DFT results

Crystal  Space group  System  Functional  Remark  Result  experiment
L11 PtCu  R-3m  (10-10) surface, 3.9 Å film  GGA-PBEsol  -  work function Φ 5.36 eV  -
BiSbSe₃  R3m  two-dimensional crystal, 2 layers  PBE+D3(BJ)  doubtful  conduction band minimum below the vacuum level 5.04 eV  -
ordered Ga₀.₈Al₀.₂Sb  Cm  -  PET-OMAD-S (machine-learned potential)  -  volume 28.6 Å3/atom  -
ordered In₀.₅Ga₀.₅Te  -  substitutional Zn impurity at the Ga site in a sheet, 1 in 9  GGA-PBEsol  doubtful  total magnetization of the cell 0.500 μ_B; max. atomic spin moment ms 0.035 μ_B  -
ferroelectric LiNbO3  R3c  neutral Li-on-Nb antisite, 40-atom cell, from the pure elements  GGA-PBE  -  energy of formation 11.84 eV  -
Bi₂Sb₂Te₅Se(010) surface  Cm  6.4 Å film  GGA-PBE  -  average nearest-neighbor distance 2.829 Å; z_max − z_min of the slab's atomic positions 4.526 Å; closest atom–atom distance 2.627 Å  -
NaCl-type tin monoselenide(001) surface  -  12.0 Å film  r²SCAN  -  conduction band minimum below the vacuum level 3.42 eV  SnSe (orthorhombic (GeS-type, Pnma)): electron affinity 4.03 eV ((100) face, photoemission plus optical absorption)
GeTiO3  R-3  sheet, 2 layers  LDA  doubtful: the cells may differ in a second way, such as a distortion that only some of them made, so their differences needn't come from the stated change  VBM depth below vacuum 5.51 eV  -